First-principles data

Task: estimate the DFT (PBE) result for Ag [C2/m] (+2.4% biaxial strain in the (001) plane, other dimensions held).
Answer: mean nearest-neighbour distance 2.941 angstrom, minimum first-shell distance around Ag 2.941 angstrom and largest Ag–ligand distance in the first coordination shell 2.998 angstrom

Task: estimate the PET-OMat-S+D3(BJ) (machine-learned potential) result for mercuric fluoride (HgF2) [P42/mnm, tetragonal].
Answer: V/N 17.3 Å^3/atom
In the lab, HgF2 (Fm-3m) shows a volume of 14.17 Å³/atom (diffraction).

Task: estimate the DFT (PBE) result for CrWO6 [P4/mmm, tetragonal].
Answer: V/N 13.1 Å^3/atom

Task: estimate the DFT (PBE) result for BaGeMoO6 [P312, trigonal].
Answer: V/N 15.0 Å^3/atom

Q: What does DFT (PBE) give for CuAgBr2 [P3m1, trigonal] ((0001) in-plane biaxial strain of +1.5%)?
A: The lattice parameter a is 4.236 angstrom, the unit cell dimension c is 7.053 angstrom, the crystallographic density D_x is 5.018 g/cc, the mean nearest-neighbour distance is 2.546 angstrom, the minimum first-shell distance around Cu is 2.475 angstrom and the largest Cu–ligand distance in the first coordination shell is 2.542 angstrom.

Task: estimate the DFT (PBE) result for CuCs3F5 [P4/mbm, tetragonal].
Answer: V/N 23.9 Å^3/atom

Task: estimate the PET-OMat-S+D3(BJ) (machine-learned potential) result for ordered In0.75Ga0.25Te0.25Se0.75 [P3m1, trigonal] (-3.6% strain applied along the [1-100] axis).
Answer: elastic strain energy 6.154 meV atom⁻¹ and uniaxial stress σ (positive in tension) -1.865 GPa

Task: estimate the r2SCAN meta-GGA result for Cu2Ir [P-3m1, trigonal].
Answer: V/N 12.7 Å^3/atom

Q: What does PW91 give for ordered In0.25Ga0.5Al0.25As [P-4m2, tetragonal] (-3.6% strain applied along the [100] axis)?
A: The V/N is 24.6 Å^3/atom.

Task: estimate the DFT (PBEsol) result for In2AsPO8 [C2, monoclinic] (remark: doubtful).
Answer: reciprocal of the direction-averaged inverse hole effective mass 4.994 m0

Task: estimate the DFT (PBE) result for RhRu [P2/m, monoclinic] ((010) in-plane biaxial strain of +2.25%).
Answer: V/N 14.4 Å^3/atom

Task: estimate the optB88-vdW result for BiK2CPO7 [P21/m, monoclinic] (+4.5% strain applied along the [100] axis) (remark: doubtful).
Answer: reciprocal of the direction-averaged inverse hole effective mass 1.440 m0

Q: What does rSCAN give for SiGe [Pmma] (-3% biaxial strain in the (010) plane) (remark: without LO-TO splitting)?
A: The ω_max(Γ) is 524 cm^-1.
Experiment gives Si0.5Ge0.5 (diamond-type random alloy, Fd-3m) a highest zone-centre phonon of 490 cm⁻¹ (film, 300 K, Raman scattering).

Task: estimate the DFT (PBEsol) result for Pb3Ge2Sn [P3m1, trigonal].
Answer: N(E) within ~0.2 eV of E_F 0.211 states/eV per atom

Q: What does DFT-LDA give for GeSi2N4 [Cc, monoclinic] (+0.5% strain applied along the [010] axis)?
A: The m_e* is 0.59 m0.

Task: estimate the MACE-MPA-0 (machine-learned potential) result for antifluorite lithium sulfide [Fm-3m, cubic].
Answer: highest Γ-point phonon frequency of the simulation cell 447.1 cm^-1

Q: What does PBE+U give for hafnium germanate (HfGeO4) [Cmmm, orthorhombic]?
A: The m_e* is 0.33 m0.

Q: What does DFT-LDA give for CSi5 [P3m1, trigonal]?
A: The ΔE_f is 0.28 eV/atom.

Q: What does SevenNet-l3i5 (machine-learned potential) give for NiPtFeMn [Pmmm, orthorhombic]?
A: The polycrystalline shear modulus in the Voigt-Reuss-Hill approximation is 55.11 GPa, the VRH Young's modulus is 148.0 GPa, the ν (Hill average) is 0.343, the polycrystalline longitudinal elastic wave velocity v_l is 4.390 km/s, the transverse sound velocity v_t of the polycrystalline aggregate is 2.149 km/s and the Θ_D (elastic) is 308.1 K.

Q: What does rev-vdW-DF2 give for bismuth ferrite (BiFeO3) [P4mm, tetragonal]?
A: The V/N is 13.1 Å^3/atom.
In the lab, BiFeO3 (R3c) shows a volume of 12.36 Å³/atom (296 K, diffraction).

Q: What does MS2 give for hcp platinum?
A: The average electron speed at the Fermi level is 4.187 10⁵ m/s.

Task: estimate the r2SCAN meta-GGA result for TiTa2NbC4 [Cmmm] (+2.25% shear strain between [100] and [001]).
Answer: N(E) within ~0.2 eV of E_F 0.323 states/eV per atom, elastic strain energy 4.590 meV atom⁻¹ and shear component of the stress tensor 6.014 GPa

Q: What does PET-OMat-S (machine-learned potential) give for CrTiSr2O6 [P4/mmm, tetragonal] ((001) in-plane biaxial strain of -1.5%)?
A: The elastic strain energy is 4.863 meV atom⁻¹ and the mean biaxial stress (tension positive) is -4.633 GPa.

Task: estimate the MACE-MPA-0 (machine-learned potential) result for AlGaSe3 [Cm, monoclinic].
Answer: ΔE_f -0.62 eV/atom

Task: estimate the r2SCAN meta-GGA result for fcc cobalt.
Answer: magnetization M 1.82 μ_B/atom
In the lab, Co (Fm-3m) shows a saturation moment per atom of 1.7 μB (close-packed cubic).

Task: estimate the DFT-LDA result for TlCu2Se2O10 [C2/m, monoclinic].
Answer: magnetization M 0.00 μ_B/atom

Task: estimate the SevenNet-0 (machine-learned potential) result for SnNbO4 [Cmmm, orthorhombic].
Answer: lowest optical phonon frequency at Γ (imaginary shown as negative) 107.5 cm^-1

Q: What does DFT (PBE) give for R8 Ge [R-3] (+1.6% biaxial strain in the (0001) plane)?
A: The lattice parameter a is 10.18 angstrom, the unit cell dimension c is 5.913 angstrom, the crystallographic density D_x is 5.459 g/cc, the mean nearest-neighbour distance is 2.524 angstrom, the minimum first-shell distance around Ge is 2.513 angstrom and the largest Ge–ligand distance in the first coordination shell is 2.572 angstrom.
As measured, unstrained Ge (α, Fd-3m) has a density of 5.32 g/cm³.

Task: estimate the DFT (PBEsol) result for CSiO4 [I-4, tetragonal].
Answer: reciprocal of the direction-averaged inverse hole effective mass 3.567 m0

Q: What does PET-OMat-S (machine-learned potential) give for NiRu2PtSi4 [Pm, monoclinic]?
A: The V/N is 13.7 Å^3/atom.

Q: What does rSCAN give for AlBP2 [Pmm2, orthorhombic]?
A: The reciprocal of the direction-averaged inverse hole effective mass is 0.540 m0.

Task: estimate the DFT (PBEsol) result for ordered Ga0.5Al1.5O3 [R-3, rhombohedral] (50% unlike-species pairs, R-3 ordering).
Answer: V/N 8.9 Å^3/atom